Calculated properties

Li3CeSb2 (P-3m1), +2.4% shear strain between [11-20] and [1-100]
functional: DFT-HSE06
net moment: 0.2 μB/atom

Hf5Co4Ge (P4/mmm)
functional: DFT-PBEsol
energy of formation: -0.4 eV/atom

ScBr2I (C2/m), +2.4% biaxial strain in the (001) plane
functional: HSE06+D3
calculated smallest direct gap: 3.937 eV
hole mass (harmonic mean over directions): 0.838 m_e
energy relative to the unstrained cell: 5.002 meV/atom
mean in-plane stress, positive in tension: 0.978 GPa

WO3 (tungsten(VI) oxide) (P4/nmm), +2.25% shear strain between [001] and [100]
functional: DFT-r2SCAN
calculated smallest direct gap: 0.921 eV
lab value: unstrained WO3 (P21/c): smallest direct gap 3.5 eV (direct optical gap, photoelectrochemical)

MgLa2CrO6 (R-3)
functional: DFT-r2SCAN
density: 6.369 g/cm³
mean distance to the nearest neighbour: 2.028 Å
lattice constant a: 5.530 Å
lattice constant c: 13.29 Å
mean distance from the Cr site to its 6 nearest neighbours: 1.915 Å

GaS (gallium(II) sulfide) (R-3m), +1% biaxial strain in the (10-10) plane
functional: DFT (LDA)
calculated smallest direct gap: 1.448 eV
lab value: GaS (3-layer polytype, R-3m): band gap 2.55 eV (film, room-temperature photoluminescence)

CdSnSTe (Cm)
functional: BLYP
remark: doubtful: it includes the strain energy of another functional's geometry
energy of formation: -0.3 eV/atom

TiCr2AlC2 (chromium titanium aluminum carbide) (P6_3/mmc), -2% uniaxial strain along [0001]
functional: DFT-PBEsol
net moment: 0.3 μB/atom

Ga6AsBi5 (R3)
functional: DFT-PBEsol
volume: 30 Å³/atom

RbAgBr3 (I4/m), +2% uniaxial strain along [100]
functional: PET-MAD-S 1.6 (machine-learned potential)
energy relative to the unstrained cell: 0.373 meV/atom
uniaxial stress, positive in tension: 0.275 GPa

WCo4Al (F-43m)
functional: DFT-r2SCAN
remark: doubtful
lowest optical phonon at the zone centre (negative if imaginary): -92.96 cm⁻¹

YRh2Si2 (I4/mmm)
functional: PBEsol+DMFT
largest lasting moment of a d shell in the paramagnet: 0.000 μB
largest instantaneous moment of a d shell: 1.177 μB
mass enhancement of the quasiparticles: 1.041

SrY2S3 (P-3m1), P-3m1 order with 17% unlike pairs
functional: WC
remark: doubtful: it includes the strain energy of another functional's geometry
energy of formation: -2.3 eV/atom

L12 TiCo3, +2.4% uniaxial strain along [111], other dimensions held
functional: SOGGA11
density of states within about 0.2 eV of the Fermi level: 1.298 states/eV per atom
mean Fermi velocity: 2.106 10⁵ m/s
spin polarisation near the Fermi level: -74.77 %
largest spin moment on one atom: 1.092 μB
energy relative to the unstrained cell: 5.586 meV/atom
uniaxial stress, positive in tension: 6.890 GPa

TiCuAgF8 (P3m1), at 16 GPa
functional: BEEF-vdW
remark: doubtful
density of states within about 0.4 eV of the Fermi level: 0.520 states/eV per atom
largest spin moment on one atom: 0.191 μB

BaCu2FeS4 (I-42m)
functional: SevenNet-0 (machine-learned potential)
lowest optical phonon at the zone centre (negative if imaginary): 52.36 cm⁻¹